Simulation summary

crystal & space group & system & theory & remark & mean atomic volume [Å3/atom] & expt. \\
\hline
C1 Hf2 N2 Nb1 & Imm2 & - & r2SCAN & - & 11.6 & - \\
Hf2ZrVN2 & Pm & - & r2SCAN & - & 14.3 & - \\
As1 F1 O1 & P2₁ & - & r2SCAN+D3(BJ) & - & 16.5 & - \\
Ti2Ru & I4/mmm & - & r2SCAN & - & 15.2 & - \\
CrB-type YSi & Cmcm & - & WC & - & 21.1 & - \\
Ag1 Sr2 & Pnnm & at 4 GPa & LDA & - & 34.0 & - \\
Se1 Sr6 Te5 & C2/m & - & PBEsol & - & 35.0 & - \\
Ag1 La1 S1 Se1 & P3m1 & - & rMS-RPBEl & - & 27.5 & - \\
tin selenide & P3m1 & +1.2% biaxial strain in the (0001) plane & LDA & doubtful: it relaxed to a cell whose proportions differ from the given one's by over 8% & 28.5 & unstrained SnSe (Fm-3m): volume 27.27 Å³/atom (diffraction) \\
ordered Zr₀.₅Ti₀.₅N & P6̄m2 & - & OFR2 & - & 10.7 & - \\
Cr1 Ta3 & P4/mmm & - & OFR2 & - & 16.2 & - \\
In1 N3 Sc1 Y1 & P3m1 & -2.25% biaxial strain in the (10-10) plane & SG4 & - & 12.2 & - \\